We ran r2SCAN0 on CaSc2ZrO6 (R3) (+2.4% shear strain between [11-20] and [0001]) and found that its calculated Eg^dir is 7.319 eV.

When monoclinic K₂SbBr₅ (C2) is calculated with r²SCAN, the calculated Eg^dir is 2.102 eV.

We ran HSE on tetragonal Zr₂Pt₂GaSb (I4̄2d) (+0.8% strain applied along the [110] axis) and found that its calculated Eg^dir is 1.371 eV.

When orthorhombic calcium orthostannate (Pbam) (at 12 GPa) is calculated with HSE, the calculated Eg^dir is 5.039 eV. In experiments on Ca2SnO4 (Pbam) at ambient pressure, the band gap is 5.05 eV.

We ran HSE on orthorhombic BaYAuTe₃ (Cmcm) (same cell size and shape as BaLaAuTe₃) and found that its calculated Eg^dir is 1.618 eV.

When Bi4O7 (P-1) is calculated with HSE, the calculated Eg^dir is 2.388 eV. In the lab, it shows a band gap of 1.89 eV (optical gap quoted from earlier work).

We ran r²SCAN on rhombohedral Ca₄SiGe (R3̄m) and found that its calculated Eg^dir is 0.793 eV.

When Ba3Sn2O7 (Cmmm) (+2% biaxial strain in the (001) plane) is calculated with DD-RSH-CAM, the calculated Eg^dir is 4.796 eV.

When orthorhombic Hf₂SiGeO₈ (C222) is calculated with GW (G0W0 from PBEsol), the calculated Eg^dir is 5.525 eV.

When trigonal ZrPb₂S₅Se (P3m1) (same cell size and shape as ZrSn₂S₅Se) is calculated with HSE06+D3(BJ), the calculated Eg^dir is 1.020 eV.

When monoclinic silica (C2) ((010)-plane biaxial strain: -1.6%) is calculated with HSE, the calculated Eg^dir is 7.556 eV. Experimentally, unstrained SiO2 (P42/mnm) has an optical gap of 8.75 eV (single crystal, 290 K, optical absorption threshold).

We ran DFT-LDA on vacancy-ordered double perovskite cesium tellurium iodide and found that its calculated Eg^dir is 1.359 eV.

We ran r²SCAN on Ga4AsSb3 (I-42m) and found that its calculated Eg^dir is 0.433 eV. In the lab, GaAs0.25Sb0.75 (alloy, F-43m) shows a band gap of 0.68 eV (polycrystal, 300 K, optical).

When rhombohedral CsRhSe₂ (R3m) is calculated with GGA-PBEsol, the calculated Eg^dir is 1.016 eV.

When rhombohedral AlBN₂ (R3m) (+1.6% strain along the [0001] axis, no transverse cell relaxation) is calculated with HSE, the calculated Eg^dir is 5.356 eV.

When tetragonal KH₄WNS₄ (I4̄) is calculated with GW (G0W0 from r2SCAN), the calculated Eg^dir is 3.906 eV.